DFT results

Task: estimate the GGA-PBEsol result for a (010) slab of Hg2SSe (Cm, #8) (slab thickness = 4.3 Å).
Answer: ionisation energy 5.53 eV

Task: estimate the GGA-PBE result for HfNiGe2 (Pmn21).
Answer: theoretical electronic band gap 0.00 eV

Q: What does GGA-PBE give for Al2NP (P3m1, #156) (remark: without LO-TO splitting)?
A: The top zone-centre optical mode is 627 cm^-1.

Task: estimate the PBE+rVV10L result for S at the O position (site 4 of 4) in La-123 (Ba2LaCu3O7) (substitution level 1/14) (remark: doubtful).
Answer: mean density of states in a window of roughly ±0.4 eV centred on EF 0.393 states/eV per atom

Task: estimate the HSE result for a (110) slab of zinc-blende AlP (F-43m, #216) (slab thickness = 9.6 Å).
Answer: E_vac − E_CBM 4.54 eV

Task: estimate the PET-OMat-S (machine-learned potential) result for a (10-10) slab of CrF3 (R-3c, #167) (slab thickness = 7.1 Å).
Answer: surface energy 1.13 J/m2

Task: estimate the GGA-PBE result for LiOsO3 (R-3c, #167) (remark: doubtful: it includes the strain energy of another functional's geometry).
Answer: heat of formation -1.32 eV atom⁻¹

Task: estimate the GGA-PBE result for a neutral O interstitial in MoWS4 (P-6m2, #187) (24 atoms/cell).
Answer: theoretical max. energy gap near EF 0.711 eV and theoretical energy gap between occupied and unoccupied states 0.711 eV
Experimentally, undoped MoWS4 (alloy, P63/mmc) has a band gap of 1.4 eV (photoluminescence at ambient conditions).

Task: estimate the rev-vdW-DF2 result for a neutral Pd interstitial in PdTaNbS6 (Cm) (27-atom cell, from the pure elements) (remark: doubtful: it includes the strain energy of another functional's geometry).
Answer: formation energy 0.30 eV

Task: estimate the r²SCAN result for the (11-20) surface of hcp Re (P63/mmc) (9.7 Å film) (remark: doubtful: it includes the strain energy of another functional's geometry).
Answer: surface energy 3.20 J/m2

Q: What does DFT-LDA give for a (11-20) slab of wurtzite BN (slab thickness = 7.7 Å)?
A: The ionisation energy is 6.94 eV.

Q: What does DFT-LDA give for a (11-20) slab of CdZnTe2 (P3m1, #156) (slab thickness = 6.6 Å)?
A: The ionisation energy is 5.68 eV.